Calculated properties

crystal & symmetry & system & theory & remark & ω$_{max}$(Γ) [cm-1] & measured \\
\hline
SrPdAl3 & I4mm & +1.12% shear strain between [001] and [110] & GGA-PBEsol & without LO-TO splitting & 312 & - \\
Hf1 S2 & R$\bar{3}$m & - & rVV10 & without LO-TO splitting & 321 & Hf1 S2 (P-3m1): highest zone-centre phonon = 338 cm⁻¹ (Raman at room temperature) \\
GaZn2Ge & R3m & - & PET-OMat-S (machine-learned potential) & without LO-TO splitting & 165 & - \\
Cs1 S3 Si1 & P$\bar{1}$ & [100] axis strained uniaxially by -0.75% & GGA-PBEsol & without LO-TO splitting & 550 & - \\
Ag3TaSSe3 & R3m & - & PET-OMat-S (machine-learned potential) & without LO-TO splitting & 370 & - \\
ordered GaP$_{0.25}$As$_{0.5}$Sb$_{0.25}$ & P$\bar{4}$2m & - & GGA-PBEsol & without LO-TO splitting & 323 & - \\
Na2SnTeO6 & R-3 & - & r²SCAN & without LO-TO splitting & 821 & - \\
L12 NbRh$_3$ & - & (111) biaxial strain, ε = -3% & GGA-PBEsol & without LO-TO splitting & 276 & - \\
AuGeSb & P213 & - & PET-OMAD-S (machine-learned potential) & without LO-TO splitting & 189 & - \\
B1 Cl1 La2 & R$\bar{3}$m & - & GGA-PBEsol & without LO-TO splitting & 385 & - \\
CsAgSnCl6 & P312 & - & r²SCAN & without LO-TO splitting & 296 & - \\
Rh1 Ru2 Ta1 & I$\bar{4}$m2 & - & MACE-MPA-0 (machine-learned potential) & without LO-TO splitting & 180 & - \\
ordered Hf$_{0.5}$Zr$_{0.5}$Mn$_2$ & F$\bar{4}$3m & [110] axis strained uniaxially by +1% & PET-OMat-S (machine-learned potential) & without LO-TO splitting & 310 & - \\
As3 Bi1 Ga4 & P$\bar{4}$3m & - & GAM & without LO-TO splitting & 218 & - \\
Ca2 H5 Ir1 & I4mm & - & r²SCAN & without LO-TO splitting & 2037 & - \\
NaLi3Be2S4 & Cm & at 8 GPa & HSE & without LO-TO splitting & 674 & - \\
Ca1 O8 Te1 Zr2 & Cmmm & biaxially strained by +3% in the (001) plane, cell otherwise fixed & HSEsol & without LO-TO splitting & 755 & - \\
Nb3 Sn2 V1 & Amm2 & - & PET-OMat-S (machine-learned potential) & without LO-TO splitting & 221 & - \\
H6 Na1 Ru1 Sc1 & F$\bar{4}$3m & - & PET-OMAD-S (machine-learned potential) & without LO-TO splitting & 1891 & - \\
Ag2 Pd1 & P$\bar{3}$m1 & - & LDA & without LO-TO splitting & 198 & - \\
Co1 Rh1 Ta1 & C2/m & biaxially strained by -1.5% in the (001) plane, cell otherwise fixed & r²SCAN & without LO-TO splitting & 267 & - \\
Mg1 Se4 Te2 Zn5 & P31m & - & r²SCAN & without LO-TO splitting & 266 & - \\
Ag1 Ti1 Zr1 & I4mm & - & EAM (force field) & without LO-TO splitting & 222 & - \\
Al5Sb3As2 & Cm & - & HSE & without LO-TO splitting & 351 & - \\
HfMoS3Te & P3m1 & at 0.5 GPa & r2SCAN+D3(BJ) & without LO-TO splitting & 437 & - \\
Z phase (TaCrN) & - & biaxially strained by +1% in the (100) plane, cell otherwise fixed & HISS & without LO-TO splitting & 613 & - \\
SrPb2Te3 & P-3m1 & - & GGA-PBEsol & without LO-TO splitting & 136 & - \\
Ba2 Hf2 O7 Sr1 & I4/mmm & - & PET-MAD-S 1.6 (machine-learned potential) & without LO-TO splitting & 743 & - \\
tetragonal PbO & - & (110) biaxial strain, ε = +3% & LDA & without LO-TO splitting & 421 & - \\
BaGa3In & I4mm & - & GGA-PBEsol & without LO-TO splitting & 178 & - \\
Cu1 Nb1 Pd1 Ru1 & Pmmm & - & GGA-PBEsol & without LO-TO splitting & 232 & - \\
ordered Zr$_{0.5}$Hf$_{0.5}$S$_{1.5}$Te$_{0.5}$ & P3m1 & (0001) biaxial strain, ε = -1% & rVV10 & without LO-TO splitting & 317 & - \\